Calculated properties

trigonal C1 Hf3 Mo3 N5 (P3m1)
functional: GGA-PBE
lattice constant a: 3.169 Å
lattice constant c: 15.25 Å
density: 11.34 g/cm³
mean distance to the nearest neighbour: 2.189 Å

beta-Si3N4
functional: GGA-PBE
volume: 10.6 Å³ per atom
observed: volume 10.40 Å³/atom (295 K, diffraction)

Bi1 In1 S1 Te2, isolated sheet
functional: LDA
mean in-plane Young's modulus of the sheet: 59.90 N/m

tetragonal Ru9 Ta2 W1 (P4/mmm), +0.5% biaxial strain parallel to (001)
functional: SevenNet-0 (machine-learned potential)
energy relative to the unstrained cell: 0.321 meV/atom
mean in-plane stress, positive in tension: 0.686 GPa

tetragonal Ga2 In1 N3 (I4/mmm)
functional: GGA-PBE
volume: 11.0 Å³ per atom

orthorhombic Ge1 Si3 (Pmn2_1), -0.75% biaxial strain parallel to (001)
functional: GGA-PBEsol
volume: 20.5 Å³ per atom

trigonal C6 Ge1 Si5 (P31m), +1% biaxial strain parallel to (10-10)
functional: GFN1-xTB (tight binding)
electron effective mass: 0.52 electron masses

hexagonal Br1 Cu2 N2 Nb1 (P-6m2)
functional: GGA-PBEsol
volume: 13.0 Å³ per atom

hexagonal Ni1 Pt1 (P-6m2)
functional: r²SCAN
density of states at the Fermi level: 1.164 states/eV per atom
spin polarisation near the Fermi level: -70.46 %
largest spin moment on one atom: 0.875 μB
observed: Ni0.5Pt0.5 (alloy, Fm-3m): ordered moment 0.28 μB (for Ni, magnetic diffuse neutron scattering)

Al5As2Sb3 (R3m), on the lattice of Ga5As2Sb3
functional: GGA-PBE
calculated smallest direct gap: 0.473 eV

δ-Al3Ni2 (P-3m1), +0.8% uniaxial strain along [0001]
functional: SevenNet-l3i5 (machine-learned potential)
energy relative to the unstrained cell: 0.574 meV/atom
uniaxial stress, positive in tension: 1.659 GPa

rock-salt TiN (Fm-3m), +0.8% uniaxial strain along [001]
functional: GGA-PBEsol
density: 5.492 g/cm³
mean distance to the nearest neighbour: 2.101 Å
shortest distance from Ti to its first shell of neighbours: 2.101 Å
longest distance from Ti to its first shell of neighbours: 2.120 Å
mean transverse strain: -0.118 %
observed: unstrained TiN (cubic, Fm-3m): density 5.4 g/cm³ (293 K)

beta-GaN
functional: GGA-PBE
remark: without LO-TO splitting
highest zone-center phonon: 513 cm⁻¹
observed: highest zone-centre phonon 552 cm⁻¹

monoclinic ZrO2 (P2_1/c), +2% [001] uniaxial strain
functional: GGA-PBEsol
remark: doubtful
hole mass (harmonic mean over directions): 2.671 m_e

BaPdNiAs2 (I-4m2), +0.5% biaxial strain in the (110) plane
functional: vdW-DF
volume: 23.1 Å³ per atom

tetragonal Mg1 O2 Zn1 (I4_1/amd), +0.5% [100] uniaxial strain
functional: GGA-PBEsol
lowest optical phonon at the zone centre (negative if imaginary): 155.5 cm⁻¹
mean electronic relative permittivity: 4.194
long-wavelength refractive index (mean over directions): 2.048